DFT results

Compound; Symmetry; System; experiment; Functional; Remark; Result
MgKSbCl6; P312, trigonal; (11-20) surface plane, 10.0 Å thick film; -; HSE; -; surface formation energy 0.13 J m⁻²
SnHgLa4AgMg; Pmmm, orthorhombic; -; -; HISS; -; V/N 30.4 Å3/atom
IrNiGe2; Pmc21; neutral Ge vacancy (next to 2 Ge, 2 Ir and 4 Ni), 32-atom cell; -; r²SCAN; -; electronic DOS in a window of about ±0.4 eV centered on the Fermi energy 0.404 states/eV per atom
CuAsSe2; Pnma, orthorhombic; freestanding sheet, 2-layer stack; -; HSE06+D3(BJ); -; calculated direct gap Eg,dir 0.755 eV
HgZn4Te5; I-4m2; (100) surface, 8.7 Å film; -; HSE; -; calculated band gap Eg 2.06 eV
HfSe3; P21/m; Mg substituting for Hf, 6.25% Mg; -; rVV10; -; electronic DOS in a window of about ±0.4 eV centered on the Fermi energy 0.223 states/eV per atom
germanium phosphide; P-3m1, trigonal; freestanding sheet, 1 ML; -; MACE-MPA-0+D3(BJ) (machine-learned potential); -; cleaving energy 0.61 J m⁻²
HgLiCsSe2; I-4m2, tetragonal; cobalt atom occupying a lithium lattice site, 1 of 5 replaced; -; r²SCAN; -; substitution energy E_sub 3.22 eV
Ag2S3; Fdd2, orthorhombic; (100) surface plane, 6.0 Å thick film; -; HISS; -; calculated band gap Eg 2.18 eV
La2CoPtO6; P21/c; -; -; GGA-PBEsol; -; minimum nearest-neighbour distance 1.975 Å
α-Ga2O3; R-3c; (11-20) surface, 10.0 Å film; -; r²SCAN+rVV10; -; ionization energy 7.45 eV
Ga6PAs5; P-4m2, tetragonal; neutral gallium vacancy defect (site 3 of 3), supercell of 24 atoms; -; GGA-PBEsol; -; "calculated widest gap in the density of states around EF 0.501 eV; calculated gap between the highest occupied and lowest unoccupied levels 0.000 eV"
YSiTe3; P-31m, trigonal; freestanding sheet, 2-layer stack; -; LDA+SOC; -; ionization energy 5.55 eV
ScLa3O6; Amm2, orthorhombic; (010) surface plane, 4.7 Å thick film; -; HSE; doubtful: the cell's symmetry or starting geometry may have kept it from a lower structure; surface formation energy 2.01 J m⁻²
Ti2V2O7; C2/m, monoclinic; (010) surface plane, 8.6 Å thick film; -; r²SCAN+D3(BJ)-ATM; -; net magnetic moment μ 0.36 μB/atom
LiNbO3-type magnesium metastannate; -; (11-20) surface plane, 5.3 Å thick film; -; GGA-PBEsol; -; surface formation energy 1.53 J m⁻²
TiP2O6F2; P-3, trigonal; freestanding sheet, 2-layer stack; -; HSEsol; -; calculated direct gap Eg,dir 4.875 eV
SrMgPdSi2; I-4m2; (100) surface, 8.5 Å film; -; r²SCAN; -; E_vac − EF 3.50 eV
SrScPd2Al; I-4m2; (100) surface, 4.3 Å film; -; vdW-DF; -; electronic DOS in a window of about ±0.2 eV centered on the Fermi energy 0.817 states/eV per atom
B-type scandia; -; lanthanum atom occupying a scandium lattice site (site 3 of 3), 1 of 12 replaced; undoped Sc2O3 (Ia-3): optical gap 5.65 eV (polycrystal, Tauc analysis of the UV absorption edge); DSH; -; "calculated widest gap in the density of states around EF 6.517 eV; calculated gap between the highest occupied and lowest unoccupied levels 6.517 eV"
CuScSeS; Cm, monoclinic; -; -; vdW-DF2; -; E_mix (ref. ScCuSe2 and ScCuS2, both P3m1) 7.586 meV/atom
wolframite-type gallium niobate; -; (001) surface plane, 7.4 Å thick film; -; GGA-PBEsol; -; EA 4.16 eV
Al2In3Ti3; P-62m, hexagonal; (10-10) surface plane, 12.8 Å thick film; -; AM05; -; E_vac − EF 3.53 eV
Hf3Co2Ga4; P-6; Sn substituting for Ga (9-fold site), 12.5% Sn; -; vdW-DF2; -; electronic DOS in a window of about ±0.4 eV centered on the Fermi energy 0.464 states/eV per atom
SrClBr; P4/nmm, tetragonal; neutral chlorine vacancy defect, supercell of 24 atoms; -; r²SCAN; -; "average outward displacement of the defect's nearest neighbors -0.003 Å; max. displacement of host atoms 0.077 Å"
Ti2IrNiCu2Al2; P-4m2; Zn substituting for Cu (site 1 of 2), 1 in 8; -; GAM; -; electronic DOS in a window of about ±0.4 eV centered on the Fermi energy 0.557 states/eV per atom
Pt3Nb5O; P63/mcm, hexagonal; neutral oxygen vacancy defect, supercell of 36 atoms; -; LDA; -; electronic DOS in a window of about ±0.4 eV centered on the Fermi energy 0.754 states/eV per atom
CuNi3; P4/mmm, tetragonal; -; -; r²SCAN; -; "electronic DOS in a window of about ±0.4 eV centered on the Fermi energy 0.999 states/eV per atom; DOS spin polarization near EF -68.76 %; maximum spin magnetic moment on a single atom 0.803 Bohr magnetons"
Ta14AuS2; R-3; -; -; HSE; -; electronic DOS in a window of about ±0.4 eV centered on the Fermi energy 0.497 states/eV per atom
PtMo4Ta5; P4/mmm, tetragonal; (101) surface plane, 6.3 Å thick film; -; EAM (force field); -; surface formation energy 2.48 J m⁻²
ordered Zr0.25Ti0.75Fe; P4/mmm, tetragonal; -; -; HSEsol; doubtful; electronic DOS in a window of about ±0.4 eV centered on the Fermi energy 0.161 states/eV per atom
zirconium dioxide; C2/m, monoclinic; -; ZrO2 (P21/c): volume 11.74 Å³/atom (diffraction); SevenNet-0+D3(BJ) (machine-learned potential); -; V/N 15.2 Å3/atom